Simulation summary

Task: estimate the DFT-HSE06 result for BaRuN3 (No. 63) (lattice fixed to that of CaRuN3).
Answer: D(E) averaged from about 0.2 eV below to about 0.2 eV above EF 0.252 states/eV per atom

In experiments on Mn3Ga (I4/mmm), the ordered moment is 2 μB (powder, for Mn, neutron diffraction).
Q: What does DFT-r2SCAN give for D03 Mn3Ga (No. 225) (remark: not the ground state)?
A: The D(E) averaged from about 0.2 eV below to about 0.2 eV above EF is 0.569 states/eV per atom, the Fermi velocity averaged over the Fermi surface is 3.535 10⁵ m/s, the spin polarization P close to the Fermi level is 26.41 %, the Hill-averaged shear modulus GH is 52.76 GPa, the Young's modulus (Voigt–Reuss–Hill average) is 137.3 GPa and the largest local magnetic moment (spin contribution) is 3.427 Bohr magnetons.

Q: What does DFT-r2SCAN give for Rh4Ni3 (No. 8) (at a pressure of 7.5 GPa)?
A: The D(E) averaged from about 0.2 eV below to about 0.2 eV above EF is 1.161 states/eV per atom, the spin polarization P close to the Fermi level is -18.28 % and the largest local magnetic moment (spin contribution) is 0.857 Bohr magnetons.

Task: estimate the LAK result for niobium dioxide (NbO2) (No. 42).
Answer: D(E) averaged from about 0.2 eV below to about 0.2 eV above EF 0.454 states/eV per atom and Fermi velocity averaged over the Fermi surface 2.926 10⁵ m/s

Q: What does DFT-PBEsol give for Pt2Ni2AgRu3 (I4mm) (on the lattice of Pt2Ni2CuRu3)?
A: The D(E) averaged from about 0.2 eV below to about 0.2 eV above EF is 1.406 states/eV per atom.

Task: estimate the DFT-PBEsol result for HfZr2N (No. 71).
Answer: D(E) averaged from about 0.2 eV below to about 0.2 eV above EF 0.575 states/eV per atom, Fermi velocity averaged over the Fermi surface 3.713 10⁵ m/s, Hill-averaged shear modulus GH 55.78 GPa, Young's modulus (Voigt–Reuss–Hill average) 148.6 GPa, Poisson's ratio from the Hill-averaged bulk and shear moduli 0.332 and aggregate compressional wave velocity VP 5.004 km/s

Q: What does DFT-r2SCAN give for Pt2NiAl4 (No. 166)?
A: The D(E) averaged from about 0.2 eV below to about 0.2 eV above EF is 0.393 states/eV per atom, the Hill-averaged shear modulus GH is 42.53 GPa, the Young's modulus (Voigt–Reuss–Hill average) is 117.6 GPa, the elastic stiffness coefficient c11 is 262.7 GPa, the elastic stiffness coefficient c12 is 137.6 GPa and the elastic stiffness coefficient c13 is 108.3 GPa.

Task: estimate the DFT-r2SCAN result for VCo3Ni2 (No. 12) (remark: doubtful).
Answer: D(E) averaged from about 0.2 eV below to about 0.2 eV above EF 0.914 states/eV per atom, spin polarization P close to the Fermi level -55.14 % and largest local magnetic moment (spin contribution) 1.615 Bohr magnetons

Task: estimate the SOGGA result for Sc5Bi4Se (I4/m).
Answer: D(E) averaged from about 0.2 eV below to about 0.2 eV above EF 0.334 states/eV per atom

Task: estimate the DFT-HSE06 result for Ag4SnSb (No. 99).
Answer: D(E) averaged from about 0.2 eV below to about 0.2 eV above EF 0.296 states/eV per atom, Hill-averaged shear modulus GH 10.80 GPa, Young's modulus (Voigt–Reuss–Hill average) 30.90 GPa, elastic stiffness coefficient c11 97.84 GPa, elastic stiffness coefficient c12 53.57 GPa and elastic stiffness coefficient c13 59.38 GPa

Task: estimate the r²SCAN+SOC result for Nb6AgPd3 (No. 38).
Answer: D(E) averaged from about 0.2 eV below to about 0.2 eV above EF 0.724 states/eV per atom

Task: estimate the HSEsol result for NbMo8 (No. 139) (biaxially strained by +1% in the (001) plane).
Answer: D(E) averaged from about 0.2 eV below to about 0.2 eV above EF 0.397 states/eV per atom, E(ε) − E(0) 5.620 meV per atom and mean in-plane normal stress in the tension-positive convention 5.811 GPa

Q: What does rMS-RPBEl give for LaPtGa2 (No. 65)?
A: The D(E) averaged from about 0.2 eV below to about 0.2 eV above EF is 0.535 states/eV per atom.

Task: estimate the MS0 result for HfWTi3C5 (R3m) (at 4 GPa).
Answer: D(E) averaged from about 0.2 eV below to about 0.2 eV above EF 0.200 states/eV per atom

Q: What does DFT (LDA) give for TiRh (P4/mmm) (+1.5% uniaxial strain along [001]) (remark: doubtful: the average over energy may be far from the value at the Fermi level itself, and can even change the other way)?
A: The D(E) averaged from about 0.2 eV below to about 0.2 eV above EF is 1.210 states/eV per atom.

Q: What does OFR2 give for ordered Hf1.5Ti0.5N (No. 38) (biaxially strained by +0.5% in the (001) plane)?
A: The D(E) averaged from about 0.2 eV below to about 0.2 eV above EF is 0.442 states/eV per atom.